First-principles data

Compound & Space group & Case & Functional & Remark & Result & lab value \\
\hline
SnSi2C3 & Cm & on the lattice of GeSi2C3 & optB88-vdW & - & density of states within about 0.4 eV of the Fermi energy 0.277 states/eV per atom & - \\
CuNaRbBr$_4$ & I$\bar{4}$m2 & - & DFT-LDA & - & net magnetic moment μ 0.0 μB per atom & - \\
4H-SiC & P6$_3$mc & +0.75% biaxial strain in the (0001) plane & DFT-LDA & - & lowest q = 0 optical phonon frequency ν$_{opt}$ (minus sign if imaginary) 191.2 cm⁻¹; relative permittivity ε$_r$ (electronic contribution, averaged over directions) 7.104 & unstrained SiC (4H, P63mc): electronic permittivity = 6.56 (in the basal plane) \\
GeSi$_2$O$_6$ & C222 & +3% uniaxial strain along [001] & GLLB-SC & - & theoretical minimum vertical band gap 8.131 eV & - \\
L10 FePt & P4/mmm & at 1.5 GPa & MEAM (force field) & - & cell volume per atom 13 Å3/atom & FePt (P4/mmm) at ambient pressure: volume = 13.70 Å³/atom (diffraction) \\
Ti$_3$W$_3$Zr$_2$Si$_8$ & Pmm2 & +1.5% uniaxial strain along [001] & DFT (PBE) & - & density of states within about 0.4 eV of the Fermi energy 0.586 states/eV per atom & - \\
AlPt$_2$ & P6$_3$/mmc & - & DFT (PBEsol) & - & density of states within about 0.2 eV of the Fermi energy 0.341 states/eV per atom & - \\
SnPbGeSi3N8 & Pm & -1% biaxial strain in the (001) plane & DFT (PBE) & - & strain energy E$_s$ 1.970 meV/atom; ⟨σ$_∥$⟩ (tension positive) -2.339 GPa & - \\
Pd$_2$Co$_2$GeSi$_3$ & Pm & - & DFT (PBEsol) & - & cell volume per atom 13 Å3/atom & - \\
VThB$_4$ & Cmmm & - & LAK & - & density of states within about 0.4 eV of the Fermi energy 0.242 states/eV per atom & - \\
SbB5N6 & P3m1 & - & r2SCAN+D3(BJ)-ATM+SOC & - & cell volume per atom 11 Å3/atom & - \\
TiTaNb2Ru8 & R3m & - & PET-OMat-S (machine-learned potential) & without LO-TO splitting & highest optical phonon frequency at Γ 298 cm⁻¹ & - \\
CoRhMoNb & Pmmm & at 7.5 GPa & DFT (PBE) & - & length of lattice vector a 3.791 Å; unit cell dimension b 3.823 Å; c 3.862 Å; D$_{calc}$ 10.41 g/cm³; average nearest-neighbor distance ⟨d$_{NN}$⟩ 2.692 Å; average Nb-site bond length (12 nearest neighbors) 2.705 Å & - \\
SnTiSr$_2$O$_6$ & P4/mmm & - & r2SCAN meta-GGA & doubtful & directionally averaged hole effective mass (harmonic mean) 1.134 m₀ & - \\
VTi$_3$Si$_4$ & Pmmm & -1.2% uniaxial strain along [100] & DFT (PBEsol) & doubtful & strain energy E$_s$ 0.942 meV/atom & - \\
3C-GaP & - & - & GW (G0W0 from PBE) & - & theoretical energy band gap 2.3 eV & band gap = 2.3 eV (zincblende, 300 K) \\